DFT results

Compound; Space group; experiment; Method; Remark; Cell volume per atom [Å^3/atom]
Cd₅HgS₆; Pm, monoclinic; -; Stillinger-Weber (force field); -; 24.9
Sn4S5Te3; R3m; -; MACE-MPA-0 (machine-learned potential); -; 27.9
In₂GaP₂Sb; P3m1, trigonal; -; DFT-PBE; -; 27.7
GaVS₄; Cmcm, orthorhombic; -; DFT-PBEsol; -; 20.2
ilmenite CdSnO3; R-3; -; DFT-r2SCAN; -; 13.1
TlSe-type TlInS₂; -; TlInS2 (P63/mmc): volume = 23.43 Å³/atom (diffraction); DFT-PBEsol; -; 24.8
PdNiGeSi; Pmn2₁, orthorhombic; -; DFT-PBE; -; 14.5
rock-salt CsCl; Fm3̄m, cubic; volume = 43.24 Å³/atom (diffraction); DFT-PBE; -; 44.1
BeGeAs₂; R3m, rhombohedral; -; DFT-PBEsol; -; 19.7
2H-GaS; -; volume = 21.57 Å³/atom (diffraction); PBE+D3(BJ); -; 21.6
Ag₂O₃; Fdd2, orthorhombic; volume = 12.36 Å³/atom (diffraction); MACE-MPA-0+D3(BJ) (machine-learned potential); -; 12.8
Cs₂S₃; Cmc2₁, orthorhombic; volume = 34.21 Å³/atom (diffraction); PET-MAD-S 1.6 (machine-learned potential); -; 34.8
Ga₅InP₅As; P1, triclinic; -; SevenNet-l3i5+D3(BJ) (machine-learned potential); -; 21.7
TiNbGeSi₃; C2, monoclinic; -; PET-OMAD-S (machine-learned potential); -; 14.5
NbCoPb; F-43m; -; DFT-PBEsol; -; 17.8
Si₃C; Fmm2, orthorhombic; -; MEAM (force field); doubtful: it relaxed to a cell whose proportions differ from the given one's by over 8%; 16.1